DFT results

Q: What does r2SCAN give for Rh₂NbTi(112) surface [I4/mmm]?
A: The work function is 4.3 eV.

Q: What does r2SCAN give for MgTlLiGeSe₄ [I4̄]?
A: The mass density is 4.94 g cm⁻³, the signed distance to the hull of all other phases (positive above) is 22 meV per atom and the cohesive energy of the solid is 3.28 eV atom⁻¹.

Task: estimate the r2SCAN result for Ca₂SrP₂(0001) surface [P3̄m1].
Answer: γ_surf 0.6 J m-2

Q: What does HSE06 give for TcSn₂La₁₂SrO₂₄ [P1̄]?
A: The calculated band gap is 1.7 eV.

Q: What does r2SCAN give for Au₂TbLa₃As₄ [R3̄m]?
A: The atomic volume is 25 Å³ per atom.

Q: What does r2SCAN give for InAg₃₂Li₇F₄₀(001) surface [P4̄]?
A: The γ_surf is 0.5 J m-2.

Task: estimate the r2SCAN result for Rb2CaCdF6 [I4/m].
Answer: r2SCAN high-frequency relative permittivity 2.18

Q: What does r2SCAN give for SnSrTe₂(011̄4) surface [P3̄m1]?
A: The γ_surf is 0.2 J m-2.

Task: estimate the r²SCAN+rVV10 result for MgGeTe2 [R-3m].
Answer: magnetic moment per atom 0.0 Bohr magnetons per atom

Q: What does r2SCAN give for Hf₉Sc₃AsTe₂₃(0001) surface [P31m]?
A: The γ_surf is 0.1 J m-2.

Q: What does r²SCAN+rVV10 give for CuNa₇Cl₈ [Fm3̄m]?
A: The calculated band gap is 2.4 eV.

Task: estimate the r2SCAN result for BiHg₂Pt [Cmce].
Answer: atomic volume 26 Å³ per atom

Task: estimate the r2SCAN result for Ruddlesden–Popper Sr3Ti2O7 [I4/mmm].
Answer: atomic volume 13 Å³ per atom
As measured, it has a volume of 12.92 Å³/atom (diffraction).

Q: What does r²SCAN+rVV10 give for Ta₃Sr₂Cs₃O₁₀ [I4/mmm]?
A: The atomic volume is 24 Å³ per atom.

Q: What does r2SCAN give for VLuO₄ [Cmcm]?
A: The atomic volume is 14 Å³ per atom.
Experimentally, VLuO4 (I41/amd) has a volume of 12.80 Å³/atom (298 K, diffraction).

Task: estimate the r2SCAN result for SnInAu₃Pd₅ [C2/m].
Answer: K0 158 GPa

Task: estimate the r2SCAN result for Mg₉W₁₂O₂H₂S₂₄IBr₉Cl₆ [P3].
Answer: mass density 4.90 g cm⁻³, signed distance to the hull of all other phases (positive above) 22 meV per atom and cohesive energy of the solid 4.60 eV atom⁻¹

Q: What does r2SCAN give for Zn₇GeS₈H₈Cl₈(210) surface [P1] (remark: perhaps lowered by a distortion)?
A: The γ_surf is 0.2 J m-2.

Task: estimate the r2SCAN result for V₁₃O₁₄ [P1̄] (remark: the magnetic order is undecided).
Answer: site magnetic moment (max.) 2.06 Bohr magnetons, μ0M 0.12 T, Fermi-level spin polarization magnitude 23 % and energetic preference for ferromagnetism over the lowest-lying alternative ordering -334 meV per magnetic atom

Q: What does HSE06 give for V₈Al₆NiMgO₃₂ [R3]?
A: The calculated band gap is 2.4 eV.

Task: estimate the r2SCAN result for KNaIn2S4 [R-3m].
Answer: E_f -1.1 eV atom⁻¹

Q: What does the study of a defect (r²SCAN, against HSE06's band edges, with one trapped carrier's self-interaction removed) give for a Ga dopant on a Ge site (Ga_Ge) in InAgGeS₄ [I4̄]?
A: The ΔHf of the defect at EF = E_VBM + Eg/2 in its most favorable growth limit is 0.51 eV.

Q: What does r²SCAN+rVV10 give for In3Se2S [Pnnm]?
A: The mass density is 5.83 g cm⁻³, the signed distance to the hull of all other phases (positive above) is 15 meV per atom and the cohesive energy of the solid is 3.39 eV atom⁻¹.

Task: estimate the r2SCAN result for Ta₅Sr₆O₁₈ [R3̄].
Answer: site magnetic moment (max.) 0.19 Bohr magnetons, μ0M 0.03 T and Fermi-level spin polarization magnitude 29 %

Q: What does r²SCAN+rVV10 give for Zr₂N(101) surface [I4₁/amd]?
A: The γ_surf is 2.5 J m-2.

Task: estimate the the study of a defect in HSE06 (with r²SCAN's lattice and size correction) result for interstitial H (Hᵢ) in AlCuSi₂As₄ [I4̄].
Answer: deepest defect level from the nearest band edge (HSE06) 0.68 eV

Q: What does HSE06 give for Zn4Se3F2 [I41/amd]?
A: The calculated direct band gap is 2.96 eV.

Q: What does r2SCAN give for YBiB₂O₆ [R3̄]?
A: The atomic volume is 12 Å³ per atom.

Q: What does r2SCAN give for LuNi5 [P6/mmm]?
A: The elastic shear modulus is 84 GPa and the modulus of elasticity is 217 GPa.

Task: estimate the r²SCAN+U+rVV10 result for MoSiO₆P [P2₁/c].
Answer: K0 103 GPa

Task: estimate the r2SCAN result for Sn₂Ti₃C₂ [P3̄m1].
Answer: atomic volume 15 Å³ per atom

Task: estimate the r²SCAN+D4 result for V₃SbTe₂ [Cmcm].
Answer: mass density 6.68 g cm⁻³, signed distance to the hull of all other phases (positive above) 34 meV per atom and density of states at the Fermi energy 0.25 per eV per atom